Computed values

DFT-PBE predicts that zirconium nitride (ZrN) (P63/mmc) (remark: doubtful: it includes the strain energy of another functional's geometry) has a formation enthalpy of -1.4 eV atom⁻¹. In the lab, ZrN (Fm-3m) shows a formation enthalpy of -365.3 kJ/mol (298.15 K).
PET-OMAD-S (machine-learned potential) predicts that ordered ScAl0.5Ga1.5 (R-3m) has an atomic volume of 17 A^3/atom.
DFT-PBEsol predicts that the FeNiB2(010) surface (Amm2) (d_slab = 7.1 Å) has a density of states within about 0.2 eV of the Fermi energy of 0.590 states/eV per atom, a DOS spin polarization near EF of -23.28 % and a largest local spin magnetic moment μ_spin of 1.763 μB.
rev-vdW-DF2 gives a sheet of NiTiO2Br2 (Pmm2) (2 layers) a calculated energy band gap of 0.0 eV.
PBE+D2 gives a sheet of GaGeTe (R-3m) (2 layers) a conduction band minimum below the vacuum level of 4.1 eV.
DFT-PBEsol gives the Li2IrGa(110) surface (F-43m) (d_slab = 10.5 Å) a surface energy of 1.2 J m⁻².
DFT (LDA) gives AlBN2 (P-4m2) a frequency of the highest optical mode at Γ in the computed cell of 952.3 cm-1.
DFT-r2SCAN predicts that WSiC2 (R3m) has an a of 3.100 Å and a c-axis lattice parameter of 16.75 Å.
DFT-PBEsol predicts that a tin substitutional on aluminum (Sn_{Al}) in lithium aluminum disulfide (LiAlS2) (P3m1) (on 1 of 9 sublattice sites) has a substitution energy E_sub of 2.1 eV.
LAK gives a boron substitutional on silicon (B_{Si}) (site 2 of 2) in HfZrSi2O8 (I-4m2) (B doping level: 16.7%) a total spin magnetic moment of the cell of 1 μB and a largest local spin magnetic moment μ_spin of 0.202 μB.
HSE06@PBE predicts that a 2D sheet of alpha-germanium selenide (layer count 2) has a conduction band minimum below the vacuum level of 3.3 eV. In experiments on GeSe (Pnma), the electron affinity is 4.27 eV (ionisation energy less the band gap).
HSE06@PBE predicts that the wurtzite Si0.5Ge0.5(10-10) surface (P63mc) (H-passivated thin film, t = 16.9 Å) has an ionization energy of 4.6 eV.
DFT-PBE predicts that the La2Sn(10-10) surface (P63/mmc) (d_slab = 9.8 Å) has a calculated energy band gap of 0.0 eV.
rSCAN predicts that a 2D sheet of Ga6Te2SeS3 has an ionization energy of 6.0 eV.
DFT-PBEsol gives cesium tetrafluorobromate (CsBrF4) (C2/m) an a of 8.891 Å, a cell parameter along the b axis of 12.21 Å and a c-axis lattice parameter of 5.574 Å.
SevenNet-0 (machine-learned potential) predicts that Ge substituting for Si (site 4 of 4) in SnSi4C5 (P3m1) (1 in 16) has a substitution energy E_sub of 1.2 eV.
PET-OMat-S (machine-learned potential) gives a neutral Co vacancy in RhCoAl2 (P4/mmm) (32-atom cell, from the pure elements) an energy of formation of 1.2 eV.
GW (G₀W₀@PBE) gives ordered Cs0.5Rb0.5F (P4/mmm) a calculated energy band gap of 8.3 eV.
PBE+D3(BJ) predicts that MoSTe (Cm) has an atomic volume of 21 A^3/atom.
HSE06@PBE gives the (111) surface of antifluorite K2Se (Fm-3m) (12.9 Å film) a calculated minimum direct band gap of 3.036 eV.
DFT-PBEsol predicts that a neutral vacancy on the zinc sublattice (V_{Zn}) in zinc germanium nitride (ZnGeN2) (P3m1) (36-atom supercell) (remark: doubtful) has a total spin magnetic moment of the cell of 0.145 μB and a largest local spin magnetic moment μ_spin of 0.031 μB.
WC predicts that a neutral vacancy on the oxygen sublattice (v_{O}) (next to 2 Ti and 1 V) in HfTi2VO8 (P2/m) (relative to the pure elements, supercell of 24 atoms) (remark: doubtful: it includes the strain energy of another functional's geometry) has an energy of formation of 4.8 eV.
DFT-PBE gives LiSr2CoN2 (P42/mnm) an a of 5.387 Å and a c-axis lattice parameter of 7.365 Å. When it is measured, a = 5.433, c = 7.353 Å (single crystal, 293 K, single-crystal X-ray diffraction).
WC predicts that tantalum at a substitutional site (Ta_{Nb}) in niobium (Nb) (Im-3m) (on 1 of 32 sublattice sites) (remark: doubtful: it includes the strain energy of another functional's geometry) has a substitution energy E_sub of 0.0 eV.
DFT (LDA) predicts that a neutral Cr-on-Na antisite in NaCrO2 (C2/m) (32-atom cell) (remark: doubtful: the moment doesn't fit the electron count, so bands are partly filled on this k-mesh) has a total spin magnetic moment of the cell of 4.773 μB and a largest local spin magnetic moment μ_spin of 4.457 μB.
optB88-vdW gives the ordered Hf0.5Ti0.5Si(010) surface (Pmc21) (d_slab = 5.1 Å) a workfunction of 4.3 eV.
DFT-HSE06 gives the (100) surface of GaAl2As3 (I-4m2) (4.0 Å film) a calculated energy band gap of 2.5 eV.
DFT-PBE predicts that ordered WGe0.75Si1.25 (Amm2) (remark: doubtful: it includes the strain energy of another functional's geometry) has a formation enthalpy of -0.1 eV atom⁻¹.
DFT-PBEsol gives the (11-20) surface of zinc telluride (ZnTe) (P6422) (d_slab = 7.8 Å) a surface energy of 0.6 J m⁻². Experimentally, ZnTe (F-43m) has a surface energy of 0.56 J/m² ((110) face, fracture energy, fracture experiments).
DFT-PBEsol gives BiSbSe3 (Cc) an atomic volume of 27 A^3/atom.
DFT-PBEsol gives HfNb2CN2 (P-3m1) a density of states within about 0.4 eV of the Fermi energy of 0.364 states/eV per atom.
DFT-r2SCAN gives a neutral vacancy on the lutetium sublattice (v_{Lu}) in zircon lutetium orthovanadate (36-atom supercell) a mean outward displacement of first-shell atoms from the defect site of 0.083 Å and a max. displacement of host atoms of 0.141 Å.